DFT results

BiSbTe3 (space group #8) | SevenNet-0+D3(BJ) (machine-learned potential) | bulk elastic modulus: 42 GPa
wurtzite CdO, neutral vacant oxygen site, 36-atom cell | hybrid DFT (HSE06) | theoretical largest spacing between adjacent energy levels near the Fermi level: 2.195 eV | theoretical electronic gap between occupied and empty levels: 2.195 eV [lab value: undoped CdO (phase not stated): band gap = 0.84 eV (100 K, indirect, thermoreflectance)]
YScInN3 (space group #156), neutral vacant indium site (site 2 of 2), 36-atom cell | DFT (LDA) (remark: doubtful: the moment doesn't fit the electron count, so bands are partly filled on this k-mesh) | net magnetic moment of the simulation cell (spin only): 1.897 Bohr magnetons | largest local magnetic moment (spin contribution): 0.245 Bohr magnetons
Li4RhH4(001) surface (space group #87), 4.1 Å film | DFT (r2SCAN) (remark: doubtful: it includes the strain energy of another functional's geometry) | E_surf: 0.66 J m-2
NbMoSe4 (space group #187) | DFT (LDA) | electronic DOS in a window of about ±0.4 eV centered on the Fermi energy: 0.400 states/eV per atom
TaAs2(100) surface (space group #12), 12.3 Å film | DFT-PBE | workfunction: 4.75 eV
zincblende AlAs(110) surface (space group #216), 6.1 Å film | DFT (r2SCAN) | mean nearest-neighbour distance: 2.436 Å | geometric slab thickness excluding atomic radii: 4.435 Å | min. internuclear distance: 2.419 Å
TiVO4 (space group P21/m) | PBEsol0 | magnetic moment per atom: 0.17 μB per atom
Hf2InC MAX phase, neutral hafnium-on-indium antisite defect, 32-atom cell | DFT-PBE | electronic DOS in a window of about ±0.4 eV centered on the Fermi energy: 0.408 states/eV per atom
ordered Hf0.5Ti0.5Si2(010) surface (space group #38), 5.4 Å film | BLYP | workfunction: 3.86 eV
MgAg(11-20) surface (space group #166), 4.5 Å film | DFT (LDA) | electronic DOS in a window of about ±0.2 eV centered on the Fermi energy: 0.450 states/eV per atom
zincblende InSb(110) surface (space group #216), 13.9 Å film | PBE+D3(BJ) (remark: doubtful: it includes the strain energy of another functional's geometry) | E_surf: 0.54 J m-2
IrPt (space group #166), neutral vacant platinum site, 32-atom cell | DFT (LDA) | mean radial displacement of the defect's first coordination shell (positive outward): -0.056 Å | largest atomic shift in the host crystal: 0.100 Å
1T-CrTe2, 2D slab, 4 layers | DFT (LDA) | workfunction: 5.36 eV
ordered Rb0.75Na0.25F (space group #221) | DFT-PBEsol | mean electronic dielectric constant ε_∞: 2.092 | mean long-wavelength refractive index: 1.446 | optical birefringence (extraordinary minus ordinary): 0.000
Hf2ZrSe6 (space group #164) | PBE+D3(BJ) | a-axis lattice constant: 3.723 Å | lattice parameter c: 18.19 Å
wurtzite InAs (space group P63mc), neutral O interstitial, 36-atom cell | hybrid DFT (HSE06) | theoretical largest spacing between adjacent energy levels near the Fermi level: 0.725 eV | theoretical electronic gap between occupied and empty levels: 0.725 eV [lab value: InAs (wurtzite, P63mc): band gap = 0.48 eV (nanostructure, 10 K, polarized photocurrent spectroscopy)]
Ti4CS (space group F222) | PET-MAD-S 1.6 (machine-learned potential) | average volume per atom: 15.2 Å^3/atom
NiGe, (001) film, about 12 Å thick | DFT-PBEsol | electronic DOS in a window of about ±0.2 eV centered on the Fermi energy: 0.459 states/eV per atom
SiO2 (space group P1), neutral O vacancy (site 4 of 8), 24-atom cell, O-rich | DFT-PBEsol | E_f: 5.63 eV
hexagonal CdSe(10-10) surface, 3.8 Å film | DFT-PBEsol | electron affinity χ: 4.00 eV [lab value: CdSe (P63mc): electron affinity = 4.95 eV (approximate value)]
VNb2TaO8 (space group #35), neutral vacant oxygen site (site 2 of 4), 24-atom cell | DFT-PBEsol | electronic DOS in a window of about ±0.4 eV centered on the Fermi energy: 0.465 states/eV per atom | degree of spin polarisation around E_F: 31.80 % | net magnetic moment of the simulation cell (spin only): 3.991 Bohr magnetons | largest local magnetic moment (spin contribution): 1.480 Bohr magnetons
cristobalite-type BPO4 (space group #82), zinc replacing boron, 12.5% Zn | DFT-PBEsol | net magnetic moment of the simulation cell (spin only): 1 Bohr magnetons | largest local magnetic moment (spin contribution): 0.128 Bohr magnetons
Pt6TeSe10S, 2D slab | DFT (r2SCAN) (remark: doubtful: it includes the strain energy of another functional's geometry) | formation energy per atom: -0.43 eV per atom
GaTeCl (space group #58) | SevenNet-l3i5+D3(BJ) (machine-learned potential) | average volume per atom: 29.0 Å^3/atom [lab value: volume = 28.80 Å³/atom (diffraction)]
L12 Au3Ag(111) surface, 9.4 Å film | optB86b-vdW | theoretical band-gap energy: 0.00 eV
Hf4C3N (space group Pm-3m) | DFT-PBE | electronic DOS in a window of about ±0.4 eV centered on the Fermi energy: 0.186 states/eV per atom
ordered W0.5Mo0.5O3 (space group #6) | rev-vdW-DF2 | formation energy per atom: -2.15 eV per atom
AgCrTe2(11-20) surface (space group #160), 8.2 Å film | DFT-PBE | workfunction: 4.76 eV
Ga2AlAsSb2(11-20) surface (space group #156), 4.2 Å film | DFT (LDA) | VBM depth below vacuum: 5.30 eV
AgLiS(100) surface (space group #63), 6.8 Å film | HSE06@PBE | electron affinity χ: 2.65 eV
NaCl-type ErAs(110) surface, 4.0 Å film | DFT-PBEsol (remark: not the ground state) | theoretical band-gap energy: 0.00 eV